Simulation summary

crystal; symmetry; system; functional; remark; highest phonon wavenumber at q = 0 (without LO–TO splitting) [cm-1]; experiment
Ta3Sc2Zn; P4/mmm, No. 123; -; r²SCAN; without LO-TO splitting; 211; -
hexagonal diamond Sn; P63/mmc, No. 194; -; MACE-MPA-0 (machine-learned potential); without LO-TO splitting; 164; Sn (beta-Sn, body-centred tetragonal, I41/amd): highest zone-centre phonon = 125.1 cm⁻¹ (300 K, Raman scattering)
LaPtSi; I41md; -1% biaxial strain in the (001) plane; r²SCAN; without LO-TO splitting; 328; -
TiCr5; C2/m, No. 12; -; HSE; without LO-TO splitting; 375; -
Mo2Si; I4/mcm; +5.4% shear strain between [100] and [001]; HSE; without LO-TO splitting; 482; -
gray As; -; uniaxial strain ε = -3% along [11-20]; rVV10; without LO-TO splitting; 256; unstrained As (R-3m): highest zone-centre phonon = 255.7 cm⁻¹ (single crystal, Raman scattering at room temperature)
Pt3CuAl2; P3m1, No. 156; biaxially strained by +3.6% in the (0001) plane, cell otherwise fixed; PET-MAD-S 1.6 (machine-learned potential); without LO-TO splitting; 366; -
BiAlF6; R-3, No. 148; at a pressure of 4 GPa; HSE; without LO-TO splitting; 604; -
Ga4NPAs2; Pm, No. 6; -; GFN1-xTB (tight binding); without LO-TO splitting; 374; -
wurtz-stannite Cu2CdSiSe4; -; strained +4.5% in shear between [100] and [001]; r²SCAN; without LO-TO splitting; 413; -
ZrTe2; R-3m, No. 166; biaxially strained by +1% in the (0001) plane, cell otherwise fixed; HSE06+D3(BJ); without LO-TO splitting; 230; -
In2BiSe; R-3m, No. 166; -; GGA-PBEsol; without LO-TO splitting; 117; -